{"compound": "monoclinic FeCsF3", "space_group": "C2/c", "system": "double counting: following, kelvin: 600", "method": "PBEsol+DMFT at 600 K, paramagnetic", "paramagnet's gap by DMFT [eV]": 5.1, "paramagnet's largest lasting local moment along one axis by DMFT [μB]": 3.9, "largest instantaneous local moment along one axis by DMFT [μB]": 3.93}
{"compound": "alpha-MnTe", "experimental value": "band gap = 1.27 eV", "method": "HSE", "computed band gap [eV]": 1.3}
{"compound": "tetragonal PdCs2I2Br4", "space_group": "I4/mmm", "method": "r2SCAN+rVV10", "shear modulus [GPa]": 8, "Young's modulus [GPa]": 22}
{"compound": "monoclinic SnThLa2Te3", "space_group": "Cc", "method": "r2SCAN+rVV10", "formation energy [eV per atom]": -1.5}